{"formula": "tetragonal Ca₂NbPbO₆ (calcium niobium lead oxide)", "sg": "P4/mmm", "xc": "vdW-DF-C09", "volume [Å³/atom]": 14.4}
{"formula": "HfNiSi2", "sg": "Pmn21", "xc": "AM05", "volume [Å³/atom]": 13.7}
{"formula": "monoclinic HfZrS₄ (hafnium zirconium sulfide)", "sg": "Pc", "xc": "GGA-PBE", "volume [Å³/atom]": 20.1}
{"formula": "hexagonal KGeAsI₂", "sg": "P-6m2", "case": "at 1.5 GPa", "xc": "PET-MAD-S 1.6 (machine-learned potential)", "volume [Å³/atom]": 33.9}
{"formula": "Ru7Co", "sg": "P4/mmm", "xc": "GFN1-xTB (tight binding)", "volume [Å³/atom]": 13.5}
{"formula": "Zr3Ge3N8", "sg": "R3", "case": "-1% biaxial strain in the (0001) plane", "xc": "PET-MAD-S 1.6 (machine-learned potential)", "volume [Å³/atom]": 12.4}
{"formula": "orthorhombic Ta₂Nb₄AsP₅", "sg": "Imm2", "case": "+2% axial strain in the [001] direction", "xc": "PET-MAD-S 1.6+D3(BJ) (machine-learned potential)", "volume [Å³/atom]": 16.0}
{"formula": "trigonal MgZn₃O₄ (magnesium zinc oxide)", "sg": "P3m1", "case": "under biaxial strain of -1.5% in the (10-10) plane", "xc": "SevenNet-0+D3(BJ) (machine-learned potential)", "volume [Å³/atom]": 11.9}
{"formula": "hexagonal SrReH₉ (strontium rhenium hydride)", "sg": "P6₃/mmc", "xc": "GGA-PBE", "volume [Å³/atom]": 9.3}
{"formula": "orthorhombic Sc₄InN₅ (scandium indium nitride)", "sg": "Immm", "case": "under biaxial strain of -1.5% in the (001) plane", "xc": "r²SCAN", "volume [Å³/atom]": 11.5}
{"formula": "hexagonal TiNbN₂ (titanium niobium nitride)", "sg": "P-6m2", "case": "+3% axial strain in the [0001] direction", "xc": "PET-OMAD-S (machine-learned potential)", "volume [Å³/atom]": 10.0}
{"formula": "FeSi-type CoSi", "case": "under biaxial strain of -1.5% in the (001) plane", "xc": "WC", "volume [Å³/atom]": 10.4}
{"formula": "hexagonal TiSe₂ (titanium selenide)", "sg": "P6₃/mmc", "case": "at 2 GPa", "xc": "optB88-vdW", "volume [Å³/atom]": 21.8, "lab value": "TiSe2 (P-3m1) at ambient pressure: volume 21.60 Å³/atom (diffraction)"}
{"formula": "SbTe4", "sg": "P4/mcc", "xc": "MACE-MPA-0 (machine-learned potential)", "volume [Å³/atom]": 34.2}
{"formula": "orthorhombic InAlSbAs", "sg": "Pmm2", "xc": "optB88-vdW", "volume [Å³/atom]": 30.0}
{"formula": "tetragonal intermetallic CuAl₂", "sg": "I4/mmm", "xc": "EAM (force field)", "volume [Å³/atom]": 13.4, "lab value": "CuAl2 (I4/mcm): volume 14.96 Å³/atom (diffraction)"}
{"formula": "zinc-blende SnGe", "xc": "AM05", "volume [Å³/atom]": 28.9}
{"formula": "trigonal intermetallic TiTa₃Co₈", "sg": "P3m1", "case": "-0.75% axial strain in the [0001] direction", "xc": "EAM (force field)", "volume [Å³/atom]": 13.0}
{"formula": "orthorhombic CaBiI (calcium bismuth iodide)", "sg": "Fmmm", "xc": "MACE-MPA-0 (machine-learned potential)", "volume [Å³/atom]": 35.9}
{"formula": "orthorhombic Si₂GeO₆", "sg": "C222", "case": "+1.6% axial strain in the [100] direction", "xc": "GGA-PBEsol", "volume [Å³/atom]": 14.7}
{"formula": "tetragonal intermetallic Sc₂Ni₂Sn", "sg": "P4/mbm", "case": "+1.5% axial strain in the [001] direction", "xc": "PET-OMAD-S (machine-learned potential)", "volume [Å³/atom]": 16.5, "lab value": "unstrained Sc2Ni2Sn (P4/mbm): volume 17.00 Å³/atom (diffraction)"}
{"formula": "CaPd2Ge2", "sg": "I4/mmm", "case": "+1.5% biaxial strain in the (001) plane", "xc": "r²SCAN", "volume [Å³/atom]": 19.0}
{"formula": "hexagonal ZnO (zinc oxide)", "sg": "P6₃mc", "xc": "GGA-PBEsol", "volume [Å³/atom]": 11.9}
{"formula": "orthorhombic Zr₂CN", "sg": "Pnma", "xc": "GGA-PBEsol", "volume [Å³/atom]": 12.3}
{"formula": "rutile TiO₂", "sg": "P4₂/mnm", "case": "under biaxial strain of -0.75% in the (001) plane", "xc": "Buckingham (force field)", "volume [Å³/atom]": 10.0, "lab value": "unstrained TiO2 (P42/mnm): volume 10.41 Å³/atom (diffraction)"}
{"formula": "AlW", "sg": "Cmmm", "xc": "MACE-MPA-0 (machine-learned potential)", "volume [Å³/atom]": 15.3}
{"formula": "CoCu2", "sg": "C2/m", "xc": "MACE-MPA-0 (machine-learned potential)", "volume [Å³/atom]": 11.7}
{"formula": "cubic KAgVF₆ (potassium silver vanadium fluoride)", "sg": "F-43m", "xc": "GGA-PBEsol", "volume [Å³/atom]": 16.6}
{"formula": "tetragonal Ba₃In₂O₅F₂", "sg": "I4/mmm", "xc": "SevenNet-l3i5 (machine-learned potential)", "volume [Å³/atom]": 17.4}
{"formula": "orthorhombic Sr₂HfZrO₆ (strontium hafnium zirconium oxide)", "sg": "Pmm2", "xc": "GGA-PBEsol", "volume [Å³/atom]": 14.0}
{"formula": "MoWO6", "sg": "P4mm", "xc": "WC", "volume [Å³/atom]": 13.9}
{"formula": "monoclinic MgZn₃S₄ (magnesium zinc sulfide)", "sg": "Pm", "xc": "MACE-MPA-0 (machine-learned potential)", "volume [Å³/atom]": 21.0}